Computed values

| Compound | Space group | Case | experimental value | Method | Remark | Result |
|---|---|---|---|---|---|---|
| tetragonal WPtCd | P4/nmm | +3% biaxial strain parallel to (001) | - | LAK | - | DOS near E_F (about ±0.2 eV) 0.546 states/eV per atom |
| rhombohedral La₃MoO₆ | R3̄ | - | - | WC | not the ground state | calculated bandgap 0.40 eV |
| tetragonal PbSiS₄ | I4̄ | - | - | GGA-PBEsol | - | average volume per atom 25.4 Å^3/atom |
| hexagonal BaPdO₃ | P6₃mc | -2.4% strain applied along the [112̄0] axis | - | r2SCAN+D3(BJ)-ATM+SOC | - | average volume per atom 14.7 Å^3/atom |
| monoclinic Sn₃Si₅GeC₃ | Cm | - | - | GGA-PBEsol | - | v_L (polycrystal) 6.375 km s⁻¹; S-wave velocity of the polycrystalline material 3.738 km s⁻¹; Debye temperature derived from elastic moduli 469.8 K |
| trigonal In₃GaAl₂As₆ | P3m1 | - | - | HSE | - | calculated bandgap 0.78 eV |
| hexagonal Xe | P6₃/mmc | P = 4.5 GPa | Xe (P63/mmc): a = 4.34 Å (film, 26 K); Xe (solid, Fm-3m) at ambient pressure: density = 3.77 g/cm³ (solidified gas) | HSE06+D3 | - | unit cell dimension a 3.900 Å; cell length c 6.371 Å; ρ 5.196 g/cc; mean distance to the closest neighbouring atom 3.900 Å; shortest bond length from Xe to its first coordination sphere 3.900 Å; distance from Xe to its farthest first-shell neighbor 3.901 Å |
| orthorhombic Ca₃PCl₃ | Cmmm | - | - | GGA-PBEsol | - | calculated minimum vertical band gap 1.656 eV |
| Sr4AsBiO | I4mm | - | - | SevenNet-l3i5 (machine-learned potential) | - | average volume per atom 30.7 Å^3/atom |
| monoclinic MgP₄ | P2₁/c | P = 2.5 GPa | MgP4 (P21/c) at ambient pressure: volume = 19.46 Å³/atom (diffraction) | r²SCAN | - | average volume per atom 18.9 Å^3/atom |
| MgSc2Zr | P4/mmm | - | - | PET-MAD-S 1.6 (machine-learned potential) | without LO-TO splitting | ω_max(Γ) 220 1/cm |
| tetragonal RhNi | P4/mmm | - | - | r²SCAN | - | DOS near E_F (about ±0.2 eV) 1.416 states/eV per atom; average v_F 3.530 10⁵ m/s |